Ti4Si3Ge [Fmmm, no. 69], neutral Si monovacancy (next to 2 Ge, 2 Si and 8 Ti), 32-atom supercell, referenced to the pure elements / vdW-DF-cx (remark: doubtful: it includes the strain energy of another functional's geometry) / formation energy 2.27 eV
(001) Li4NH surface [I41/a, no. 88], 9.8-Å-thick slab / r2SCAN (remark: doubtful) / smallest interatomic separation 1.846 angstrom
(10-10) hexagonal diamond Si surface [P63/mmc, no. 194], d_slab = 9.9 Å, hydrogen termination / HSE06@PBE / calculated electronic band gap 1.41 eV; vs measured: bulk Si (4H, P63/mmc): optical gap = 1.2 eV (single crystal)
GeSiO4 [P21/c, no. 14] / PBE0+D3(BJ) / calculated direct gap Eg,dir 5.372 eV
In2GaAlO6 [P-6m2, no. 187] / r2SCAN / cell parameter a 3.292 angstrom / lattice constant c 11.97 angstrom
ZrTiSi2 [Pmn21, no. 31] / PBE / cell parameter a 3.728 angstrom / unit-cell parameter b 6.772 angstrom / lattice constant c 5.184 angstrom / calculated density 4.956 g/cm³ / average nearest-neighbor distance 2.545 angstrom / smallest interatomic separation 2.442 angstrom
alpha-Al2O3, substitutional N on the O site, 1 out of 24 / PBE / calculated max. energy gap near EF 4.203 eV; vs measured: undoped Al2O3 (corundum, R-3c): band gap = 9.1 eV (300 K, normal-incidence specular reflectance)
(001) GaNbO4 surface [C2/m, no. 12], 18.9-Å-thick slab / optB88-vdW / valence band maximum below the vacuum level 7.25 eV
Ga2AlAs2Sb [P3m1], Fe substituting for Ga (next to 1 As and 3 Sb), 1 in 8 / PBE / cell parameter a 4.132 angstrom / lattice constant c 10.33 angstrom / average distance from the dopant site to its 4 nearest neighbors 2.492 angstrom / volume change per atom -1.541 %
SnGe [P63mc], (10-10) surface, 3.7 Å film, hydrogen-capped / rev-vdW-DF2 / valence band maximum below the vacuum level 5.00 eV
osbornite (TiN) / PBE / cell volume per atom 9.6 Å^3/atom; vs measured: volume = 9.49 Å³/atom (diffraction)
CdHgSeTe [R3m] / Stillinger-Weber (force field) / bulk modulus 47 GPa